Calculated properties

BaAg2Ga2 (I4/mmm) was studied in r2SCAN meta-GGA, where its lowest Γ-point phonon frequency excluding acoustic modes (imaginary reported as negative) equals 34.56 1/cm.
Within GGA-PBEsol, Sc₂ZrZn₃ (P4/mmm) is found to have a formation energy of -0.35 eV/atom.
Within GGA-PBEsol, Ga₃AlAs₂Sb₂ (Pmm2) is found to have a B0 of 59 GPa.
Within LAK, Sn₂Bi₂STe₄ (P3̄m1) (remark: doubtful: it includes the strain energy of another functional's geometry) is found to have a formation energy of -0.17 eV/atom.
SrSi2-type barium disilicide (+1% biaxial strain in the (111) plane) was studied in HISS, where its calculated Eg^dir equals 0.508 eV, its strain energy Es equals 2.249 meV/atom and its average in-plane normal stress (+ tensile, − compressive) equals 1.409 GPa. As measured, BaSi2 (Pnma) has a smallest direct gap of 1.39 eV (film, 500 nm, 295 K, direct absorption edge from photocurrent spectrum).
InGa₃Al₂N₆ (Cm) was studied in HSE06 hybrid DFT, where its lowest Γ-point phonon frequency excluding acoustic modes (imaginary reported as negative) equals 102.1 1/cm.
TiAg (P6̄m2) (3 + 3 superlattice) was studied in HSE06 hybrid DFT, where its electronic density of states near the Fermi level (within about 0.4 eV) equals 0.528 states/eV per atom.
Within PET-OMat-S (machine-learned potential), AgSbTe (C2/m) is found to have a B0 of 28 GPa.
Cu₆MgAl (Fm3̄m) was studied in mBEEF, where its formation energy equals -0.17 eV/atom.
InGa₄As₂Sb₃ (Imm2) (+2% biaxial strain in the (001) plane) was studied in HSE06 hybrid DFT, where its calculated Eg^dir equals 0.355 eV, its strain energy Es equals 6.328 meV/atom and its average in-plane normal stress (+ tensile, − compressive) equals 1.804 GPa.
Fe2Co (I4/mmm) (at 4 GPa) was studied in OFR2, where its electronic density of states near the Fermi level (within about 0.2 eV) equals 0.480 states/eV per atom, its average electron speed at the Fermi level equals 4.722 10⁵ m/s, its spin polarization ratio near the Fermi energy equals -42.38 % and its largest local spin magnetic moment μ_spin equals 2.661 Bohr magnetons.
Within r2SCAN meta-GGA, In₅N₂AsSb₂ (R3m) is found to have a volume per atom of 25.1 Å³ per atom.